Calculated properties

compound, space group, system, method, remark, result, observed
Sr3Zn3BiAs2H3, "R3, rhombohedral", under 5 GPa pressure, r2SCAN meta-GGA, without LO-TO splitting, highest optical phonon frequency at Γ 1319 cm^-1, -
RbMgAsCl6, "P312, trigonal", -, r2SCAN meta-GGA, -, electron effective mass 1.75 m_0, -
BaCu2Te2, "P-3m1, trigonal", -, BEEF-vdW, -, lowest zone-center optical phonon frequency (negative if imaginary) 35.83 cm^-1, -
rhombohedral boron nitride, -, -1% uniaxial deformation along [11-20], rev-vdW-DF2, without LO-TO splitting, highest optical phonon frequency at Γ 1376 cm^-1, "unstrained BN (rhombohedral, ABC stacking, R3m): highest zone-centre phonon 1366 cm⁻¹ (powder, Raman spectroscopy)"